Computed values

With PBEsol, we obtain for γ′-TiNi3 a volume per atom of 11 Å3/atom. In the lab, TiNi3 (P63/mmc) shows a volume of 11.67 Å³/atom (diffraction). Calculations on magnesium metavanadate (MgV2O6) (C2/m) with PET-OMAD-S (machine-learned potential) yield a volume per atom of 13 Å3/atom. In the lab, it shows a volume of 11.28 Å³/atom (diffraction).